Calculated properties

With PBEsol, we obtain for Li₂CdSnGa₂ [R3m] a density of states N(E) averaged over approximately E_F ± 0.2 eV of 0.355 states/eV per atom.

Calculations on BaSrTi₂O₆ [Pm] ((100) in-plane biaxial strain of +2.4%) with rigid-ion Morse (force field) (remark: doubtful) yield an average volume per atom of 12.7 Å3/atom.

Calculations on Nb₃MoO₈ [Cmmm] (under biaxial strain of -3% in the (100) plane, other dimensions fixed) with WC yield a magnetic moment per atom of 0.16 μB/atom.

Calculations on Se₂S [C2] ((001) in-plane biaxial strain of -1%) with r2SCAN+rVV10 yield a total energy per atom referenced to zero strain of 0.489 meV/atom and an average in-plane stress (tensile positive) of -0.208 GPa.

Calculations on Al2PAs [R3m] with PET-OMAD-S+D3(BJ) (machine-learned potential) yield an E_form of -0.43 eV per atom.

With PBE, we obtain for SrCaSn₂O₆ [P4/mmm] (at the lattice parameters of SrCaTi₂O₆) an average nearest-neighbor distance of 2.117 Å and a Sn-site bond length averaged over the 6 nearest neighbours of 1.957 Å.

Calculations on B₃PAs₂ [Imm2] ((100) in-plane biaxial strain of +1.6%) with rev-vdW-DF2 yield a computed band gap of 1.08 eV.

With PBE+D3(BJ), we obtain for Mo4Se7Te [Pm] (+4.5% biaxial strain in the (001) plane, other dimensions held) an average electron effective mass of 0.67 m_0.

With PBE+D3(BJ), we obtain for BeBr₂ [Ibam] (-3.6% uniaxial deformation along [001]) a lattice parameter a of 5.519 Å, a b-axis lattice constant of 10.58 Å, a cell parameter along the c axis of 5.301 Å, a density ρ of 3.622 g/cc, an average nearest-neighbor distance of 2.180 Å and a shortest Be–neighbor distance in the first coordination shell of 2.180 Å. Measurements on BeBr2 (Ibam) find a = 5.569, b = 10.405, c = 5.543 Å (diffraction, on the paper's own axes). Measurements on unstrained BeBr2 (orthorhombic, Ibam) find a density of 3.465 g/cm³ (298 K).

Calculations on B2 CoFe with SevenNet-0 (machine-learned potential) (remark: without LO-TO splitting) yield a highest Γ-point phonon frequency of 187 1/cm.

With LDA, we obtain for CdZn₂O₃ [P3m1] (at the lattice parameters of MgZn₂O₃) an average nearest-neighbor distance of 1.912 Å and a Cd-site bond length averaged over the 4 nearest neighbours of 2.078 Å.

Calculations on InGa3N4 [P3m1] (-3% uniaxial strain along [0001], other dimensions held) with GFN1-xTB (tight binding) yield a total energy per atom referenced to zero strain of 7.759 meV/atom and an applied uniaxial stress (σ > 0 for tension) of -6.059 GPa.

With PBEsol, we obtain for CoNiCu [I4mm] a lattice parameter a of 2.465 Å, a cell parameter along the c axis of 10.57 Å, a density ρ of 9.365 g/cc, an average nearest-neighbor distance of 2.428 Å, a shortest Cu–neighbor distance in the first coordination shell of 2.465 Å and a d_max from Cu to its first coordination shell of 2.518 Å.

With PBE+D4, we obtain for MgZnAl₄O₈ [F-43m] an average electron effective mass of 0.36 m_0.

Calculations on L12 Pt₃In [Pm-3m] with PW91 yield a density of states N(E) averaged over approximately E_F ± 0.2 eV of 0.778 states/eV per atom and a mean carrier speed at the Fermi energy of 3.856 10⁵ m/s.

Calculations on ZrHfN₂ [Pmmn] with PET-OMat-S (machine-learned potential) yield an average volume per atom of 11.9 Å3/atom.

With PBE, we obtain for MgZnO₂ [P3m1] (-0.8% uniaxial deformation along [11-20]) a computed band gap of 1.70 eV. Experiment gives MgZnO2 (alloy, P63mc) a band gap of 4.5 eV (film).

With PBE, we obtain for Ba2TiSnO6 [Pmm2] (+2% biaxial strain in the (001) plane) a frequency of the lowest Γ-point optical mode (negative values denote imaginary frequencies) of -287.8 1/cm, a direction-averaged optical dielectric constant of 5.320 and a n_avg (long-wavelength limit, mean over directions) of 2.307.

With MS2, we obtain for Ta₃Ge₂Si₄ [Fmm2] (remark: doubtful: it includes the strain energy of another functional's geometry) an E_form of -0.27 eV per atom.

Calculations on Cr2Ga [I4/mmm] with LDA (remark: doubtful: it includes the strain energy of another functional's geometry) yield an E_form of -0.06 eV per atom.

Calculations on Pt₆GeSi₂ [P-6] with r²SCAN yield an average volume per atom of 14.9 Å3/atom.

With PBE, we obtain for GeSiO4 [Cmmm] (+2% uniaxial strain along [100], other dimensions held) a frequency of the lowest Γ-point optical mode (negative values denote imaginary frequencies) of 191.3 1/cm and a direction-averaged optical dielectric constant of 3.991.

Calculations on RuCo₂Ni₂Si₁₀ [R-3m] ((0001) in-plane biaxial strain of -1%) with PBEsol yield a lattice parameter a of 3.735 Å, a cell parameter along the c axis of 48.10 Å, a density ρ of 5.292 g/cc, an average nearest-neighbor distance of 2.285 Å, a shortest Co–neighbor distance in the first coordination shell of 2.248 Å and a d_max from Co to its first coordination shell of 2.319 Å.

With PBEsol, we obtain for Mg3S2Se [P3m1] an average volume per atom of 23.7 Å3/atom.